* ordered AlTe0.5Se0.5 (P6_3mc): PET-MAD-S 1.6+D3(BJ) (machine-learned potential) cell volume per atom 27.9 Å^3/atom
* AlGaPSb (Pmc2_1): DFT (PBEsol) cell volume per atom 24.3 Å^3/atom
* Cd3Sn3STe5 (Cm): PET-OMAD-S (machine-learned potential) cell volume per atom 27.8 Å^3/atom
* In2SbAs (P-6m2), at 3 GPa: DFT (r2SCAN) cell volume per atom 24.8 Å^3/atom
* C34H16 (P21/c), -1.5% biaxial strain in the (001) plane: rVV10 cell volume per atom 9.0 Å^3/atom; vs measured: unstrained C34H16 (P21/c): volume = 9.23 Å³/atom (100 K, diffraction)
* PbGe3Te4 (Pm): DFT (PBEsol) cell volume per atom 28.5 Å^3/atom
* OsS2Br12 (C2/m), at 0.5 GPa: r²SCAN+rVV10 cell volume per atom 29.9 Å^3/atom
* Al2Si4S11 (P-1): rev-vdW-DF2 cell volume per atom 23.8 Å^3/atom
* intermetallic Cd2Al (Immm): DFT (PBEsol) cell volume per atom 19.9 Å^3/atom
* LiBiO2 (P4/nmm): HSE06+D3 cell volume per atom 13.8 Å^3/atom; vs measured: LiBiO2 (Ibam): volume = 14.51 Å³/atom (diffraction)
* tantalum niobium silicide (TaNb2Si6) (I2_12_12_1), I212121 chemical order, 67% hetero-pairs: r²SCAN+rVV10 cell volume per atom 14.4 Å^3/atom
* Ir3AlB (R-3m): DFT (r2SCAN) cell volume per atom 13.7 Å^3/atom
* Sn3SiS4Se4 (P2/m), -0.75% biaxial strain in the (100) plane: HSE06+D3 cell volume per atom 23.9 Å^3/atom
* TiLi2Na2S2O2 (C2/m), at p = 12 GPa: DFT (r2SCAN) cell volume per atom 11.9 Å^3/atom
* C5Ge4Si7 (Pm): DFT (PBEsol) cell volume per atom 14.4 Å^3/atom
* intermetallic Pd5AuCu8 (Amm2): DFT (r2SCAN) cell volume per atom 13.2 Å^3/atom
* La3Ni4Ga2 (C2/m), -0.8% biaxial strain in the (100) plane: MACE-MPA-0 (machine-learned potential) cell volume per atom 19.7 Å^3/atom; vs measured: unstrained La3Ni4Ga2 (C2/m): volume = 19.89 Å³/atom (diffraction)
* Pt2Si3 (P63/mmc), +0.5% uniaxial strain along [11-20]: DFT (PBEsol) cell volume per atom 15.8 Å^3/atom
* Al6GaN4As3 (R3m): PET-MAD-S 1.6 (machine-learned potential) cell volume per atom 15.0 Å^3/atom
* CoTi3Hf3SeS (P-6): r²SCAN+SOC cell volume per atom 16.3 Å^3/atom
* Al4CO4 (Cmc21), +0.5% uniaxial strain along [100]: hybrid DFT (HSE06) cell volume per atom 12.4 Å^3/atom; vs measured: unstrained Al4CO4 (Cmc21): volume = 12.46 Å³/atom (diffraction)
* tantalum tungsten sulfide (TaWS5) (C2/c): DFT (PBEsol) cell volume per atom 21.0 Å^3/atom
* CH8N4O4S (P-1), at p = 1 GPa: r²SCAN+D3(BJ) cell volume per atom 8.1 Å^3/atom
* NaScAg2Cl6 (R3), at 6 GPa: SevenNet-l3i5 (machine-learned potential) cell volume per atom 21.5 Å^3/atom
* rock salt tin selenide, (111) biaxial strain, ε = +1.5%: DFT (PBEsol) cell volume per atom 26.6 Å^3/atom; vs measured: unstrained SnSe (Fm-3m): volume = 27.27 Å³/atom (diffraction)
* ZnSb2O6 (zinc antimonate) (C2/m), at p = 10 GPa: DFT (r2SCAN) cell volume per atom 11.3 Å^3/atom; vs measured: ZnSb2O6 (P42/mnm) at ambient pressure: volume = 11.19 Å³/atom (diffraction)
* hematophanite (Fe3Pb4O8Cl), at p = 6 GPa: MACE-MPA-0 (machine-learned potential) cell volume per atom 14.5 Å^3/atom; vs measured: Fe3Pb4O8Cl (P4mm) at ambient pressure: volume = 14.70 Å³/atom (diffraction)
* C8H7SbO2 (P21): r²SCAN+D3(BJ) cell volume per atom 11.7 Å^3/atom
* hafnium tin platinum selenide (HfSnPtSe6) (R3), at p = 3 GPa: PET-OMat-S+D3(BJ) (machine-learned potential) cell volume per atom 22.1 Å^3/atom
* W2CoIrSi2 (R-3m): HSE03 cell volume per atom 15.7 Å^3/atom
* gadolinium scandium phosphide (GdScP2) (R-3m): DFT (PBEsol) cell volume per atom 20.3 Å^3/atom
* barium nickel oxide (Ba3NiO4) (R-3c), [0001] axis strained uniaxially by -1%: DFT (PBEsol) cell volume per atom 17.7 Å^3/atom